Calculated properties

LDA run on S1 Te1 Zn2 (P-4m2), -2.25% biaxial strain in the (110) plane finished: calculated smallest valence-to-conduction band gap at the same k-point = 0.685 eV
PBEsol run on Al1 O4 Ta1 (Pbcn), +1.6% biaxial strain in the (010) plane, other dimensions held finished: calculated smallest valence-to-conduction band gap at the same k-point = 3.382 eV
GW (G₀W₀@PBE) run on NaBr (F-43m) finished: calculated smallest valence-to-conduction band gap at the same k-point = 7.081 eV [observed: NaBr (NaCl structure, Fm-3m): band gap = 7.5 eV (approximate value)]
PBEsol+U run on Ruddlesden–Popper Li2La2Ti3O10, at 4 GPa finished: calculated smallest valence-to-conduction band gap at the same k-point = 2.766 eV [observed: Li2La2Ti3O10 (I4/mmm) at ambient pressure: band gap = 3.64 eV (powder)]
B3LYP run on Al1 As3 Ga1 In1 (P3m1) finished: calculated smallest valence-to-conduction band gap at the same k-point = 0.938 eV
HSE06 run on Mg1 O1 (P4_2/mnm), on the lattice of ZnO finished: calculated smallest valence-to-conduction band gap at the same k-point = 5.315 eV [observed: unstrained Mg1 O1 (Fm-3m): band gap = 7.8 eV]
GW (G₀W₀@PBE) run on Al1 In1 N2 (P3m1), +1% biaxial strain in the (0001) plane finished: calculated smallest valence-to-conduction band gap at the same k-point = 1.726 eV [observed: Al0.5In0.5N (alloy, wurtzite, P63mc): optical gap = 2.56 eV (film, sputtered on sapphire, degenerate n-type 10^20-10^21 cm-3, Burstein-Moss shifted)]
PBE run on Ge5 Se2 Sn1 Te4 (Cm), -1% uniaxial strain along [001] finished: calculated smallest valence-to-conduction band gap at the same k-point = 0.552 eV
HSE06 run on Mg2 O6 Sn1 Ti1 (R3) finished: calculated smallest valence-to-conduction band gap at the same k-point = 4.867 eV
PBEsol run on O2 Si1 (P6_222), +3% uniaxial strain along [1-100] finished: calculated smallest valence-to-conduction band gap at the same k-point = 5.660 eV [observed: unstrained O2 Si1 (P42/mnm): optical gap = 8.75 eV (single crystal, 290 K, optical absorption threshold)]
revPBE run on Al2 S3 (R-3c) finished: calculated smallest valence-to-conduction band gap at the same k-point = 2.798 eV [observed: Al2 S3 (α, P61): band gap = 4.1 eV (300 K)]
TPSS run on Ba1 Ca1 O6 Zr2 (Amm2) finished: calculated smallest valence-to-conduction band gap at the same k-point = 3.831 eV
GW (G₀W₀@PBE) run on Ge1 Si3 (R3m) finished: calculated smallest valence-to-conduction band gap at the same k-point = 1.694 eV
MS2 run on Ge4 S1 Te3, atomically thin sheet, +1.6% biaxial strain in its plane finished: calculated smallest valence-to-conduction band gap at the same k-point = 1.109 eV
HSE06 run on SiGe5 (I-4m2) finished: calculated smallest valence-to-conduction band gap at the same k-point = 1.094 eV
HSE06@PBE run on As1 Na6 P1 S4 Se4 (P1), -0.5% biaxial strain in the (001) plane finished: calculated smallest valence-to-conduction band gap at the same k-point = 1.943 eV
PBE0@PBE run on TlNaF2 (R-3m) finished: calculated smallest valence-to-conduction band gap at the same k-point = 4.428 eV
rev-vdW-DF2 run on Hg2SO4 (P2/c), -3% biaxial strain in the (001) plane, other dimensions held finished: calculated smallest valence-to-conduction band gap at the same k-point = 2.757 eV
r2SCAN+rVV10 run on Ga3 In5 S3 Se5 (Pm), +1% biaxial strain in the (001) plane finished: calculated smallest valence-to-conduction band gap at the same k-point = 0.866 eV
HSE06@PBE run on Be3B2O6 (P42/mnm), -1% uniaxial strain along [100] finished: calculated smallest valence-to-conduction band gap at the same k-point = 9.955 eV
PBE run on Ga1 In1 O3 (Cm), +3% biaxial strain in the (100) plane, other dimensions held finished: calculated smallest valence-to-conduction band gap at the same k-point = 0.767 eV [observed: unstrained Ga1 In1 O3 (β-Ga2O3 type, C2/m): band gap = 3.3 eV (approximate)]
HSE06 run on Se2 Zr1, atomically thin sheet finished: calculated smallest valence-to-conduction band gap at the same k-point = 1.841 eV
HSE06@PBE run on Al1 Ga1 In2 N4 (Cm) finished: calculated smallest valence-to-conduction band gap at the same k-point = 1.770 eV
PBE run on Cd1 Mg2 O4 Zn1 (R3m) finished: calculated smallest valence-to-conduction band gap at the same k-point = 1.403 eV
PBE run on Hf4 O7 S1 (P1), -2% uniaxial strain along [010] finished: calculated smallest valence-to-conduction band gap at the same k-point = 3.430 eV
HSE06@PBE run on LiYHf2O6 (P4/mmm) finished: calculated smallest valence-to-conduction band gap at the same k-point = 4.809 eV
GW (G₀W₀@PBE) run on Ge1 O6 Pb1 Si1 Sr1 (Pmmm), +1.5% biaxial strain in the (001) plane finished: calculated smallest valence-to-conduction band gap at the same k-point = 2.266 eV
GW (G₀W₀@PBEsol) run on B2 Ga2 N3 P1 (Pmm2) finished: calculated smallest valence-to-conduction band gap at the same k-point = 2.439 eV
optB88-vdW run on In1 Sb1 Se1 Te2, atomically thin sheet finished: calculated smallest valence-to-conduction band gap at the same k-point = 0.666 eV
HSE06@PBE run on La2 Lu1 O6 Y1 (P3m1), -0.5% uniaxial strain along [0001] finished: calculated smallest valence-to-conduction band gap at the same k-point = 6.150 eV
rev-vdW-DF2 run on Cu2WS4 (P-42m), +3% biaxial strain in the (001) plane, other dimensions held finished: calculated smallest valence-to-conduction band gap at the same k-point = 1.690 eV
HSE06 run on O1 Pb1, atomically thin sheet finished: calculated smallest valence-to-conduction band gap at the same k-point = 3.362 eV